Computed values

According to vdW-DF3-opt2, HgS (P4₂/mnm, #136) has an average volume per atom of 27.6 Å³ per atom. Experiment gives HgS (F-43m) a volume of 25.05 Å³/atom (diffraction).
According to r2SCAN+SOC, K₂PdClBr₃ (Amm2, #38) has an average volume per atom of 32.7 Å³ per atom.
According to TPSS, RuCo₂Ga (Fm3̄m, #225) has an average volume per atom of 12.3 Å³ per atom.
At the DFT-LDA level, Al₂B₃N₅ (I4̄m2, #119) shows an average volume per atom of 7.4 Å³ per atom.
At the SevenNet-l3i5+D3(BJ) (machine-learned potential) level, SrHfSi₂O₇ (Cmcm, #63) shows an average volume per atom of 13.0 Å³ per atom.
According to optPBE-vdW, WAlB MAB phase has an average volume per atom of 11.8 Å³ per atom.
According to rVV10, H₂AlCl₅ (P1, #1) has an average volume per atom of 22.5 Å³ per atom.
At the DFT-LDA level, 4H-SnS2 (P63mc) (+2% biaxial strain in the (0001) plane) shows an average volume per atom of 22.3 Å³ per atom.
According to B3LYP, GaAlPBi (Pmm2, #25) has an average volume per atom of 26.8 Å³ per atom.
At the r2SCAN+D3(BJ) level, 4Hb-TaS₂ (P6₃/mmc, #194) shows an average volume per atom of 19.1 Å³ per atom. In experiments on TaS2 (Fmm2), the volume is 35.06 Å³/atom (diffraction).
At the TM level, Ca₆SnS₈ (Fm3̄m, #225) shows an average volume per atom of 24.0 Å³ per atom.
At the DFT (r2SCAN) level, RbNbS₃ (Cmc2₁, #36) shows an average volume per atom of 26.8 Å³ per atom.
At the MACE-MPA-0 (machine-learned potential) level, Au₆LiAg (Cmmm, #65) shows an average volume per atom of 17.6 Å³ per atom.
According to rVV10, ordered Ga₀.₈₇₅Al₀.₁₂₅S (P3m1, #156) has an average volume per atom of 22.4 Å³ per atom.
At the MACE-MPA-0 (machine-learned potential) level, ordered W₀.₂₅Mo₀.₇₅C (Pmm2, #25) shows an average volume per atom of 10.3 Å³ per atom.
At the r2SCAN+rVV10 level, Sn2S3 (C2/m) shows an average volume per atom of 23.2 Å³ per atom. Measurements on Sn2S3 (Pnma) find a volume of 23.34 Å³/atom (diffraction).
According to PBEsol+U, cubic perovskite BaFeO₃ (6 GPa) has an average volume per atom of 11.8 Å³ per atom. Experiment gives BaFeO3 (R3m) at ambient pressure a volume of 13.08 Å³/atom (293 K, diffraction).
At the r2SCAN+rVV10 level, La₂NiTe (R3̄m, #166) shows an average volume per atom of 29.4 Å³ per atom.
At the DFT (r2SCAN) level, IrSb (P6₃/mmc, #194) shows an average volume per atom of 19.6 Å³ per atom.
According to BEEF-vdW, CdZn3SeTe3 (R3m) (at 4 GPa) has an average volume per atom of 27.9 Å³ per atom.
According to PET-MAD-S 1.6 (machine-learned potential), Ca₂HgZnSe₄ (R3m, #160) has an average volume per atom of 30.6 Å³ per atom.
According to r2SCAN+rVV10, Ti₂PdCoZn₂In₂ (P4̄m2, #115) has an average volume per atom of 15.4 Å³ per atom.
According to PET-MAD-S 1.6+D3(BJ) (machine-learned potential), BClBrI (P2₁/m, #11) has an average volume per atom of 31.8 Å³ per atom.
At the rVV10 level, H₂InIBr₄ (P1, #1) shows an average volume per atom of 29.3 Å³ per atom.